Calculated properties

| compound | symmetry | case | theory | remark | result | expt. |
|---|---|---|---|---|---|---|
| S4SnTi | P2/m | bismuth substituting for titanium (BiTi), 1 of 4 replaced | r²SCAN | doubtful: it includes the strain energy of another functional's geometry | energy of substitution 4.1 eV | - |
| B2 AuMg (1 1 0) surface | - | 9.2 Å thick layer | PBEsol | - | vacuum work function 4.0 eV | - |
| AlCu3In2O6 | C2/m | neutral copper vacancy defect (VCu) (4-fold site), pure-element reservoirs, 36-atom supercell | PBE | doubtful: it includes the strain energy of another functional's geometry | E_form 1.0 eV | - |
| CaO4Pd3 | Pm-3n | fluorine substituting for oxygen (FO), 1 of 16 replaced | PBE | doubtful: it includes the strain energy of another functional's geometry | energy of substitution -0.1 eV | - |
| Hf2TiVO8 | Pm | F substituting for O (site 3 of 8), 1 in 16 | PBEsol | - | total spin moment per cell 3 μB; maximum local spin moment 1.101 μB | - |
| Al3As3BiGa (11-20) surface | R3m | 6.2 Å thick layer | HSE06 | - | EA 4.7 eV | - |
| YCoC2 | Amm2 | (010) surface, 6.8 Å film | PBE | doubtful | electronic density of states near the Fermi level (within about 0.2 eV) 0.425 states/eV per atom | - |
| Al5Cu2NbRh5Ti | P4mm | - | r²SCAN | doubtful: it includes the strain energy of another functional's geometry | formation energy from the elements -0.8 eV per atom | - |
| Ge3Si | R3m | neutral Ge interstitial, 28-atom cell, Ge-rich | PBEsol | - | E_form 3.3 eV | - |
| CaFI | P63/mmc | (11-20) surface, 8.3 Å film | PBE | - | VBM depth below vacuum 5.8 eV | - |
| CNbTa (11-20) surface | P3m1 | 4.7 Å thick layer | PET-OMat-S (machine-learned potential) | - | surface energy σ 3.1 J/m^2 | - |
| S3SeSnTi | P3m1 | bismuth substituting for tin (BiSn), 1 of 4 replaced | PBE+D3(BJ) | doubtful: the moment doesn't fit the electron count, so bands are partly filled on this k-mesh | calculated electronic gap between occupied and empty levels 0.000 eV | - |
| ordered Sn0.125Si0.375Ge0.5 | Cm | - | optB88-vdW | - | electronic density of states near the Fermi level (within about 0.4 eV) 0.084 states/eV per atom | - |
| ordered InSe0.5S0.5 | - | neutral sulfur-on-selenium antisite (SSe) in a sheet, calculated in a cell of 36 atoms | PBEsol | doubtful | VBM depth below vacuum 6.3 eV | - |
| ordered Sn0.5Ge0.5 | R-3m | gallium substituting for tin (GaSn), 1 of 14 replaced | PBEsol | - | a-axis lattice constant 4.286 Å; length of lattice vector c 21.19 Å; mean dopant–neighbour distance over the 4 closest atoms 2.522 Å; per-atom volume change ΔV/V0 -1.718 % | - |
| Pd4Co2Si3 | Amm2 | (010) surface, 5.2 Å film | SevenNet-0 (machine-learned potential) | - | surface energy σ 1.8 J/m^2 | - |
| Hg2SSe | P3m1 | (11-20) surface, 8.5 Å film | WC | - | VBM depth below vacuum 5.6 eV | - |
| Sr (strontium) | Fm-3m | lanthanum at a substitutional site (LaSr), with 12.5% lanthanum | PBE | - | calculated electronic gap between occupied and empty levels 0.000 eV | - |
| CoPW (0 0 1) surface | Pnma | 13.5 Å thick layer | PBE | - | vacuum work function 4.3 eV | - |
| O6Pb3S | P21/m | - | rev-vdW-DF2 | - | a-axis lattice constant 7.174 Å; lattice constant b 5.812 Å; length of lattice vector c 8.139 Å; ρ 7.530 g/cm^3; avg. NN distance rNN 1.879 Å; lattice angle β of the conventional cell 103.0 deg | a = 7.168, b = 5.771, c = 8.036 Å (diffraction, on the paper's own axes), density 7.7 g/cm³ (α, measured density) |
| CInZr2 MAX phase | P63/mmc | - | r²SCAN | - | a-axis lattice constant 3.362 Å; length of lattice vector c 15.04 Å | a = 3.34, c = 14.91 Å (MAX phase) |
| ordered Sn0.25Ge0.625Si0.125 | R3m | neutral silicon vacancy defect (VSi), pure-element reservoirs, 32-atom supercell | PET-OMAD-S (machine-learned potential) | - | E_form 1.3 eV | - |
| Al3CuNi | P3m1 | - | EAM (force field) | - | lowest ω_opt(Γ) (< 0 if imaginary) 108.5 cm-1 | - |
| Hf3SSe4Te | - | nanosheet | r²SCAN | - | calculated electronic band gap 0.8 eV | - |